Simulation summary

[r2SCAN+rVV10] MnC4N6 (manganese dicyanamide) in P4_2/mnm, no. 136 (remark: not the ground state): largest single-site spin moment (m_max) = 4.335 μ_B [observed: MnC4N6 (Pnnm): ordered moment = 4.61 μB (for Mn, neutron powder diffraction)]
[PBEsol] Sr2SnO4 in P42/ncm, Re substituting for Sn, 1 in 4 (remark: doubtful: two programs disagree under PBEsol): largest single-site spin moment (m_max) = 1.559 μ_B
[HSE06] Fe4Pd4Ni5, (100) film, slab thickness of about 9 Å, surface indexed in the ordered cell: largest single-site spin moment (m_max) = 3.558 μ_B
[GAM] In3GaAl3P7 in Cm, no. 8, neutral vacancy on the In sublattice (site 1 of 3), supercell size: 42 atoms: largest single-site spin moment (m_max) = 0.356 μ_B
[r2SCAN+rVV10] BiTeO4 in P1, no. 1, Pb-for-Bi substitution (site 3 of 3), 1/8 substitution: largest single-site spin moment (m_max) = 0.176 μ_B
[HSE06] Ir2InO6 in P-31m, (11-20) surface, 5.1 Å film: largest single-site spin moment (m_max) = 0.661 μ_B
[r2SCAN] SrCaRuCuO6 in R3, no. 146: largest single-site spin moment (m_max) = 1.750 μ_B
[PBEsol] Rb2VMnF6 in Fm-3m, no. 225: largest single-site spin moment (m_max) = 4.086 μ_B
[PBEsol] SrCuO6I in P312, (11-20) surface, 10.3 Å film: largest single-site spin moment (m_max) = 0.439 μ_B
[r2SCAN] NdP in Fm-3m, Sc substituting for Nd, 1 in 16 (remark: doubtful: the run may have ended in a false, metastable or unconverged electronic or spin state): largest single-site spin moment (m_max) = 3.161 μ_B
[HSE06] Sr2FeReO6 in I4/m, (100) surface, 8.3 Å film (remark: doubtful): largest single-site spin moment (m_max) = 4.021 μ_B
[r2SCAN] CuBC4N4 in P-43m, In substituting for Cu, 1 in 4 (remark: doubtful: the result may have an error that comes from the set-up or the analysis): largest single-site spin moment (m_max) = 0.080 μ_B